- Cu2Co5O8 (P-3m1): r2SCAN+U formation energy from the elements -1.0 eV per atom
- defect chalcopyrite Ga₂HgSe₄: r2SCAN+rVV10 formation energy from the elements -0.6 eV per atom
- BaGa₃O₅Sb (P2₁): DFT-r2SCAN net spin moment 0.0 μ_B/atom
- Cu₃MoO₆ (P2₁/c): DFT-r2SCAN D_calc 5.00 g/cm^3, formation energy ΔE_cp relative to the most competing phases 34 meV/atom, E_coh 4.70 eV per atom
- Al₂FeRh (Fm-3m), no spin: DFT-r2SCAN D_calc 7.12 g/cm^3, E_coh 4.95 eV per atom, electronic DOS g(E_F) 0.389 per eV per atom
- FeCoAl3 (P4mm): DFT-r2SCAN maximum local magnetic moment 0.78 μ_B, saturation magnetization 0.03 T, abs((N_↑ − N_↓)/(N_↑ + N_↓)) at E_F 0.00 %, min(E_non-FM) − E_FM -121 meV per magnetic atom
- rocksalt AsLa (Fm-3m): DFT-r2SCAN V/N 30 Å³/atom; vs lab value: volume 29.09 Å³/atom (diffraction)
- BiSbSe3 (R3m): r2SCAN+rVV10 D_calc 6.69 g/cm^3, formation energy ΔE_cp relative to the most competing phases 14 meV/atom, E_coh 3.04 eV per atom
- low-temperature phase BiMn: DFT-r2SCAN bulk modulus 49 GPa
- Fe₂O₁₁V₃Zn (P-1): r2SCAN+U formation energy from the elements -2.1 eV per atom
- CaSeO4 (I41/a): DD-r2SCANH with spin-orbit coupling E_g^dir − E_g (DD-r2SCANH) 0.04 eV
- N₃Sc₂V (Immm): DFT-PBEsol net spin moment 0.0 μ_B/atom
- MgS₄Zn₃ (C2): DFT-r2SCAN formation energy from the elements -1.0 eV per atom
- FeRu3Os2Al4 (P4/mmm): DFT-r2SCAN D_calc 10.64 g/cm^3, formation energy ΔE_cp relative to the most competing phases 25 meV/atom, E_coh 5.92 eV per atom, electronic DOS g(E_F) 0.68 per eV per atom
- B₂BaO₆Ti (R-3): r2SCAN+rVV10 bulk modulus 110 GPa
- Co₃Ni₄Pd (11-20) surface (R-3m): DFT-r2SCAN surface energy σ 2.3 J/m2